First-principles data

compound, symmetry, system, experiment, functional, remark, result
PdNiGeSi, Pm, -, -, r²SCAN, -, cell length a 5.474 Å; b-axis lattice constant 3.434 Å; c-axis lattice parameter 11.96 Å; crystal density 7.853 g/cm3; average distance from each atom to its closest neighbor 2.364 Å; lattice parameter β (conventional cell) 90.06 °
TaNbO5, P21/m, -, -, PBE0@PBE, -, calculated Eg 4.70 eV
TaCo2, I4/mmm, 9 GPa, TaCo2 (Fd-3m) at ambient pressure: volume 12.59 Å³/atom (diffraction), r²SCAN, doubtful, V/N 12.8 Å³ per atom
CrO3, Ama2, -, volume 14.71 Å³/atom (diffraction), SevenNet-0+D3(BJ) (machine-learned potential), -, V/N 13.9 Å³ per atom